Calculated properties

Sr2Au4Ge3Si [P-4m2, #115]
functional: DFT-r2SCAN
absorptive part of the interband relative permittivity at 0.5 eV: 53
absorptive part of the interband relative permittivity at 0.75 eV: 39
absorptive part of the interband relative permittivity at 1 eV: 26
absorptive part of the interband relative permittivity at 1.25 eV: 20
absorptive part of the interband relative permittivity at 1.5 eV: 17
absorptive part of the interband relative permittivity at 2 eV: 12

RuH2Cl6 [C2/c]
functional: r2SCAN+rVV10
NN H–Cl separation: 1.30 angstrom
NN Ru–Cl separation: 2.24 angstrom

Sc2NiPt2 [Immm, #71]
functional: DFT-r2SCAN
n(Sc 3d) per atom summed over filled states: 1.8
scandium 3d band centre (filled states only, Fermi level at zero): -2.78 eV
n(Ni 3d) per atom summed over filled states: 8.9
nickel 3d band centre (filled states only, Fermi level at zero): -1.40 eV
n(Pt 5d) per atom summed over filled states: 9.0
platinum 5d band centre (filled states only, Fermi level at zero): -4.10 eV

TlPbDyBr6 [P-31c, #163]
functional: r2SCAN+rVV10
cell volume per atom: 36.9 Å3/atom

Ta6Mo2Rh [C2/m]
functional: DFT-r2SCAN
Ta 5d partial density of states at the Fermi level per eV per Ta atom: 0.32
Mo 4d partial density of states at the Fermi level per eV per Mo atom: 0.25
Rh 4d partial density of states at the Fermi level per eV per Rh atom: 0.23

Zr4NbNi4P4 [I4/m, #87]
functional: DFT-r2SCAN
mean Bader atomic volume of zirconium: 13.5 Å³
mean Bader atomic volume of niobium: 17.8 Å³
mean Bader atomic volume of nickel: 11.8 Å³
mean Bader atomic volume of phosphorus: 17.3 Å³

h-boron nitride [P6_3/mmc, #194]
functional: r2SCAN+rVV10
in-plane (ab) hole effective mass: 1.3 m_e
c-axis hole mass mh,c: 4.7 m_e

Pb2CdO2ICl [Cm]
functional: r2SCAN+rVV10
energy above hull (E_hull): 12 meV/atom
E_coh: 3.54 eV/atom
volumetric mass density: 7.24 g/cm3
formation energy per atom including spin-orbit coupling: -1.178 eV/atom

Ba2Cu3ZnF14 [C2/c, #15]
functional: DFT-r2SCAN
electric field gradient Vzz at Ba: 2.86 ×10²¹ V/m²
ηQ(Ba): 0.95
Ba NQCC (absolute value): 16.3 MHz
Ba NQR frequency ν_NQR (highest line): 9.30 MHz
electric field gradient Vzz at Zn: 4.20 ×10²¹ V/m²
ηQ(Zn): 0.63

ZnAu2Cl8 [C2/c, #15]
functional: r2SCAN+rVV10
avg. Bader charge (Zn): 1.22 e
avg. Bader charge (Au): 0.85 e
avg. Bader charge (Cl): -0.37 e

BaPtBi [Imma]
functional: r2SCAN+rVV10
n(Ba 5p) per atom summed over filled states: 6.0
barium 5p band centre (filled states only, Fermi level at zero): -13.35 eV
n(Pt 5d) per atom summed over filled states: 9.3
platinum 5d band centre (filled states only, Fermi level at zero): -2.53 eV
n(Bi 6s) per atom summed over filled states: 1.8
bismuth 6s band centre (filled states only, Fermi level at zero): -10.55 eV

SrAu3In3 [Pmmn, #59]
functional: DFT-r2SCAN
n(Au 5d) per atom summed over filled states: 9.7
gold 5d band centre (filled states only, Fermi level at zero): -4.85 eV
n(In 5s) per atom summed over filled states: 1.3
indium 5s band centre (filled states only, Fermi level at zero): -5.52 eV
n(In 5p) per atom summed over filled states: 2.3
indium 5p band centre (filled states only, Fermi level at zero): -3.24 eV

Ag3AsSe3 [C2/c, #15]
functional: DFT-r2SCAN
formation enthalpy: -0.15 eV/atom
measured: Ag3AsSe3 (R3c): formation enthalpy = -102 kJ/mol (at 298 K, by electromotive force measurements)

MnNi6Sb [P-6m2, #187]
functional: DFT-r2SCAN
Mn-site μ_spin magnitude (incl. SOC): 3.79 μ_B
Ni-site μ_spin magnitude (incl. SOC): 0.51 μ_B
total spin magnetic moment with spin-orbit coupling: 6.59 μB per formula unit

La2MgAlO6 [R-3, #148]
functional: DFT-r2SCAN
cell volume per atom: 11.6 Å3/atom

RbK3Cu2P2 [Pm, #6]
functional: r2SCAN+rVV10
NN Cu–P separation: 2.22 angstrom
NN K–P separation: 3.31 angstrom
shortest K–K bond length: 3.33 angstrom
NN Rb–K separation: 3.34 angstrom

Ba5MgAg4 [P4/mmm]
functional: DFT-r2SCAN
Ba 5d partial density of states at the Fermi level per eV per Ba atom: 1.23
Ag 4d partial density of states at the Fermi level per eV per Ag atom: 0.035

Cs3Fe2S4 [Pnma]
functional: r2SCAN+rVV10
cell volume per atom: 29.6 Å3/atom

Sb16S3 [R-3m, #166]
functional: r2SCAN+rVV10
absorptive part of the interband relative permittivity at 0.5 eV: 47
absorptive part of the interband relative permittivity at 0.75 eV: 34
absorptive part of the interband relative permittivity at 1 eV: 34
absorptive part of the interband relative permittivity at 1.25 eV: 41
absorptive part of the interband relative permittivity at 1.5 eV: 43
absorptive part of the interband relative permittivity at 2 eV: 38

CoZn6 [Cmmm]
functional: DFT-r2SCAN
mean Bader atomic volume of cobalt: 13.4 Å³
mean Bader atomic volume of zinc: 14.2 Å³

Ba3In2O6 [I4/mmm, #139]
functional: DFT-r2SCAN
energy separation between the two highest valence bands: 0.01 eV

MnH2Cl2 [C2/m, #12]
functional: r2SCAN+U+rVV10
electron effective mass along b: 1.2 m_e
effective mass of electrons along the crystallographic a axis: 1.3 m_e
electron effective mass along [001]: 42 m_e

Co3Ni4Ir2 [C2/m]
functional: DFT-r2SCAN
DOS(EF): 0.76 per eV per atom

Ti2Co3Ni3 [Pmmm, #47]
functional: DFT-r2SCAN
volume-normalized absorption cross section of a small nanosphere in water (400–700 nm): 7.4 μm²/μm³
volume-normalized absorption cross section of a small nanosphere in water (700–1350 nm): 2.0 μm²/μm³